First-principles data

formula	symmetry	method	result	observed
GaN	-	DFT-HSE06	theoretical energy gap 3.20 eV	band gap = 3.4 eV (2H)
α-TiNBr	Pmmn	r2SCAN+rVV10	atomic volume 18.2 A^3/atom	volume = 18.26 Å³/atom (diffraction)